DFT results

Crystal	Symmetry	Case	Theory	Result	experiment
OsP2	Immm	-	r²SCAN	density 9.229 g/cm³; mean distance to the nearest neighbour 2.443 Å; lattice constant a 3.919 Å; lattice constant b 4.100 Å; lattice constant c 5.647 Å; mean distance from the P site to its 3 nearest neighbours 2.449 Å	OsP2 (Pnnm): density = 9.541 g/cm³ (x-ray)
Cs2AgSbCl6 double perovskite	Fm-3m	-	GGA-PBE	computed smallest direct gap 2.321 eV	-
rock-salt CaS	-	-	PBE0@PBE	computed band gap 4.18 eV	band gap = 4.5 eV
L21 TiNi2Ga	-	-	GGA-PBEsol	density 7.963 g/cm³; mean distance to the nearest neighbour 2.515 Å; lattice constant a 5.809 Å; mean distance from the Ga site to its 8 nearest neighbours 2.515 Å	a = 5.88 Å (diffraction)
cuprite (Cu2O)	-	-1% biaxial strain in the (001) plane	rigid-ion Morse (force field)	volume 13.0 Å³ per atom	unstrained Cu2O (Pn-3m): volume = 12.96 Å³/atom (diffraction)
HfZrMo2N4	P4/mmm	-	TPSS	computed band gap 0.00 eV	-
RbK3I4	Pm-3m	-	GGA-PBEsol	density 3.301 g/cm³; mean distance to the nearest neighbour 3.548 Å; lattice constant a 7.097 Å; mean distance from K to its 6 nearest neighbours 3.548 Å; mean distance from Rb to its 6 nearest neighbours 3.548 Å	-
L12 Pt3Y	Pm-3m	-	GGA-PBEsol	density 16.70 g/cm³; mean distance to the nearest neighbour 2.872 Å; lattice constant a 4.062 Å; mean distance from the Y site to its 12 nearest neighbours 2.872 Å	a = 4.075 Å (ordered Cu3Au type)